At the r2SCAN meta-GGA level, VTe₅ (Cmcm) shows an atomic volume of 33.4 Å^3/atom. At the r²SCAN+U+rVV10 level, Ba₈Y₄CuW₃O₂₄ (I4/mmm) shows an atomic volume of 14.8 Å^3/atom. According to r2SCAN meta-GGA, Hf4C3O (Cmmm) has an atomic volume of 12.3 Å^3/atom. According to r2SCAN meta-GGA, NbFeB (Cmcm) has an atomic volume of 11.6 Å^3/atom. In the lab, NbFeB (P-62m) shows a volume of 11.22 Å³/atom (diffraction). At the r²SCANh level, monoclinic V₂O₃ shows an atomic volume of 10.0 Å^3/atom. Experimentally, it has a volume of 10.01 Å³/atom (diffraction). According to r2SCAN meta-GGA, monoclinic Cr₃Te₄ has an atomic volume of 25.1 Å^3/atom. According to r2SCAN meta-GGA, SrTeS₃ (Pna2₁) has an atomic volume of 27.5 Å^3/atom. At the r2SCAN meta-GGA level, Al₂Se₂S (Imm2) shows an atomic volume of 24.4 Å^3/atom.